DFT results

According to SevenNet-0 (machine-learned potential), monoclinic As3LaO8 (Cm) has a volume of 13.5 Å³ per atom.
At the PBEsol level, Ge2SiN4 (Cc) shows a volume of 10.7 Å³ per atom.
According to PBEsol, SnTi3Se8 (P-4) (remark: doubtful) has a volume of 27.5 Å³ per atom.
According to PBEsol, L10 FePd (spins alternating (110) planes) has a volume of 13.2 Å³ per atom.
At the PBE level, orthorhombic Al3CoNbTi (Amm2) shows a volume of 15.1 Å³ per atom.
According to LDA, hexagonal AlB3N4 (P-6m2) has a volume of 10.0 Å³ per atom.
At the PBE+rVV10L level, B1 InP shows a volume of 20.9 Å³ per atom. As measured, InP (F-43m) has a volume of 25.03 Å³/atom (diffraction).
At the PBEsol level, B2 AuMg shows a volume of 17.3 Å³ per atom. In experiments on it, the volume is 17.31 Å³/atom (diffraction).